compound, symmetry, case, lab value, theory, remark, result
Be4Mg3Te8Zn, #1, -, -, r²SCAN+rVV10, -, cell volume per atom 27 A^3/atom
BiNb11O40RbSr8Tl3, #6, -, -, r²SCANh, -, theoretical Eg 3.3 eV
NdOPZn, #166, -, -, r2SCAN, -, volumetric mass density 5.99 g/cc; E_hull (compound itself excluded from the hull) -93 meV atom⁻¹
B4Ba3In3N4Sn, #156, -, -, r2SCAN, the magnetic order is undecided, highest magnetic moment on any atom 0.08 μB; μ0M 0.03 T; spin polarization ratio at the Fermi energy (absolute value) 41 %
SrPd9Hg2, I4/mmm, -, -, r2SCAN, -, theoretical Eg 0.0 eV
Ga2LiRh3, #65, -, -, r2SCAN, -, rigidity modulus 86 GPa; tensile modulus 222 GPa
As2Be2Ca, #62, (001) surface, -, r²SCAN+rVV10, -, surface formation energy 1.0 J/m2
As2Ca6Ga2Se5, #160, -, -, DD-r²SCANH with spin-orbit coupling, -, theoretical Eg 1.3 eV
Li4CaW3O12, P2/c, -, -, PBEsol, -, ΔEf -2.4 eV atom⁻¹
As16Ba7Fe8O44Zn, #6, -, -, r²SCAN+U, -, ΔEf -1.9 eV atom⁻¹
Tc2Si, I4/mmm, -, -, r2SCAN, -, volumetric mass density 9.41 g/cc; E_hull (compound itself excluded from the hull) -47 meV atom⁻¹; crystal binding energy relative to isolated atoms 6.16 eV atom⁻¹; density of states at the Fermi energy 0.46 per eV per atom
barium bismuth oxide, #14, -, BaBiO3 (C2/m): volume 16.35 Å³/atom (diffraction), r2SCAN, -, cell volume per atom 17 A^3/atom